Calculated properties

## Hg5Zn3S4Se4 in Cm, #8
Stillinger-Weber (force field) results
polycrystalline shear modulus in the Voigt-Reuss-Hill approximation: 25.60 GPa
isotropic Young's modulus in the Voigt–Reuss–Hill (VRH) scheme: 68.30 GPa
Voigt-Reuss-Hill Poisson ratio ν_VRH: 0.334
polycrystalline P-wave velocity: 3.839 km/s
shear sound speed (polycrystalline): 1.917 km/s
θD from the mean sound velocity: 220.5 K

## Nb2WMoS8 in Pmm2, #25
RPBE results
remark: doubtful: it includes the strain energy of another functional's geometry
formation energy: -0.82 eV atom⁻¹

## BaAl2B2O7 in R32, #155, +1.5% biaxial strain parallel to (0001)
CHGNet 0.3.0 (machine-learned potential) results
average volume per atom: 15.5 Å^3/atom

## PtTe2 (platinum ditelluride), nanosheet, +0.75% uniaxial strain along the shortest lattice vector
r²SCAN results
electron affinity χ: 4.09 eV

## La2CoMnO6 (lanthanum cobalt manganite) in Fm-3m, #225
HSE06 results
net spin moment: 0.40 μB/atom
experiment: La2CoMnO6 (P21/c): saturation moment per atom 0.568 μB (powder, 5 K, vibrating-sample magnetometry at 5 T)

## wurtzite magnesium telluride, uniaxial strain ∥ [1-100]: +2%
PBEsol results
static relative permittivity: 8.0
experiment: unstrained MgTe (β, wurtzite, P63mc): static permittivity 6.1

## ordered Sn0.25Si0.25Ge0.5 in P6_3mc, #186, +1.6% biaxial strain parallel to (0001)
GFN1-xTB (tight binding) results
ΔE vs. the undeformed cell: 4.522 meV/atom
mean biaxial stress (tension positive): 1.731 GPa

## NaLiSb2Se4 in Pmm2, #25, uniaxial strain ∥ [001]: -1%
r²SCAN results
ΔE vs. the undeformed cell: 0.269 meV/atom
uniaxial stress (+ tensile, − compressive): -0.351 GPa

## ScInO3 in P6_3/mmc, #194, +1.5% biaxial strain parallel to (10-10)
PBEsol results
average volume per atom: 13.0 Å^3/atom

## Ga6P2AsSb3 in P3m1, #156
PET-MAD-S 1.6 (machine-learned potential) results
bulk modulus K: 60 GPa

## CoPt3Ge4 in Pm, #6
PBE results
average volume per atom: 15.9 Å^3/atom

## delta-molybdenum mononitride in P6_3mc, #186, -0.5% biaxial strain parallel to (0001)
PBE results
εzz (z normal to the (0001) plane): 0.286 %